DFT results

formula & space group & case & expt. & functional & V/N [Å3/atom] \\
\hline
ordered Hf0.5Zr0.5IrCoIn & P-4m2, No. 115 & - & - & MACE-MPA-0 (machine-learned potential) & 16.5 \\
Mg6Cd2Zn4Te3S9 & Pm, No. 6 & - & - & PET-OMat-S (machine-learned potential) & 25.1 \\
Fe2AlB2 & Cmmm & +1.2% uniaxial strain along [100] & unstrained Fe2AlB2 (Cmmm): volume 9.28 Å³/atom (diffraction) & CHGNet 0.3.0 (machine-learned potential) & 9.1 \\
NbSeSH & R3m, No. 160 & uniaxial [11-20] strain of -1.5% & - & PET-OMat-S+D3(BJ) (machine-learned potential) & 15.4 \\